Simulation summary

HfW2Mo3N6 (P-3m1, trigonal), +0.75% biaxial strain in the (11-20) plane / DFT (PBEsol) / V/N 10.2 Å³ per atom
VSnS3Se (P3m1, trigonal), -2.4% uniaxial strain along [1-100] / PBE+D3(BJ) / V/N 20.4 Å³ per atom
Y3AlO6 (Cm) / DFT (PBE) / V/N 14.9 Å³ per atom
Ir2Ni6GeSi3 (Pm, monoclinic) / r2SCAN meta-GGA / V/N 11.8 Å³ per atom
HfSiO4 (P-42_1m, tetragonal), at 10 GPa / PET-MAD-S 1.6 (machine-learned potential) / V/N 9.7 Å³ per atom; vs lab value: HfSiO4 (I41/amd) at ambient pressure: volume 10.73 Å³/atom (diffraction)
BiSbSe2Te (R3m), +1% uniaxial strain along [1-100] / PET-OMAD-S+D3(BJ) (machine-learned potential) / V/N 27.2 Å³ per atom
BaTl2 (P6_3/mmc, hexagonal) / DFT (PBEsol) / V/N 33.3 Å³ per atom
Ga3AlP3As (Cm, monoclinic), +0.8% biaxial strain in the (001) plane / DFT (PBE) / V/N 21.7 Å³ per atom
zincblende InSb (F-43m, cubic) / PBE+SOC / V/N 36.6 Å³ per atom; vs lab value: volume 33.85 Å³/atom (diffraction)
W2AlN (P6_3/mmc, hexagonal), -1% biaxial strain in the (11-20) plane / PET-OMat-S (machine-learned potential) / V/N 12.8 Å³ per atom
RuCoAl2 (I4/mmm), -1% uniaxial strain along [100] / MACE-MPA-0 (machine-learned potential) / V/N 12.6 Å³ per atom
Al3PAsSb (P3m1, trigonal), -4.5% biaxial strain in the (0001) plane / r2SCAN meta-GGA / V/N 22.5 Å³ per atom
AlIn2GaO6 (R3, rhombohedral) / DFT (PBE) / V/N 11.2 Å³ per atom
W2S3Se (P3m1), +2% uniaxial strain along [11-20] / PET-OMAD-S+D3(BJ) (machine-learned potential) / V/N 17.3 Å³ per atom
L12 Pd3Fe (Pm-3m, cubic) / DFT (PBE) / V/N 14.7 Å³ per atom
MgMo4Al (C2/m, monoclinic), -1.2% biaxial strain in the (001) plane / PET-OMat-S (machine-learned potential) / V/N 16.0 Å³ per atom